Task: estimate the MACE-MPA-0 (machine-learned potential) result for CaCl6MgTl2 [#148] (remark: without LO-TO splitting).
Answer: highest zone-center phonon frequency 252 cm-1

Q: What does BEEF-vdW give for Ga2ZnZr [#123] (remark: without LO-TO splitting)?
A: The highest zone-center phonon frequency is 232 cm-1.

Q: What does DFT (PBEsol) give for Ba2S6WZn [#225] (remark: without LO-TO splitting)?
A: The highest zone-center phonon frequency is 448 cm-1.

Q: What does DFT (PBEsol) give for γ-NOTa (remark: without LO-TO splitting)?
A: The highest zone-center phonon frequency is 953 cm-1.
In experiments on NOTa (P21/c), the highest zone-centre phonon is 835 cm⁻¹ (powder, Raman at ambient conditions).

Q: What does DFT (PBEsol) give for Co6GaGe4Zn [#191] (remark: without LO-TO splitting)?
A: The highest zone-center phonon frequency is 384 cm-1.

Task: estimate the PET-OMat-S (machine-learned potential) result for CuLaSi [#194] (on the lattice of LaZnSi) (remark: without LO-TO splitting).
Answer: highest zone-center phonon frequency 267 cm-1

Q: What does DFT (PBEsol) give for CaNPdSi [#129] (remark: without LO-TO splitting)?
A: The highest zone-center phonon frequency is 979 cm-1.

Q: What does r2SCAN meta-GGA give for Al2GaN3 [#156] (-2% biaxial strain in the (0001) plane) (remark: without LO-TO splitting)?
A: The highest zone-center phonon frequency is 818 cm-1.